First-principles data

Al1 As3 B2 (#119), cadmium substituting for aluminum, on 1 of 9 sublattice sites / PBEsol / substitution energy: 1.05 eV
Ga1 Ti3 (#221) / HISS / calculated band gap: 0.00 eV
P2 Si1 Zr1 (#1), tellurium substituting for phosphorus (next to 1 Si), on 1 of 14 sublattice sites / PET-OMAD-S (machine-learned potential) / substitution energy: 1.39 eV
Ca1 Mo1 O6 Sr2 (#14) / HSE06 / calculated widest gap near the Fermi level: 3.786 eV / calculated gap between filled and empty levels: 3.786 eV; vs lab value: optical gap = 2.7 eV (at room temperature, from the onset of optical absorption)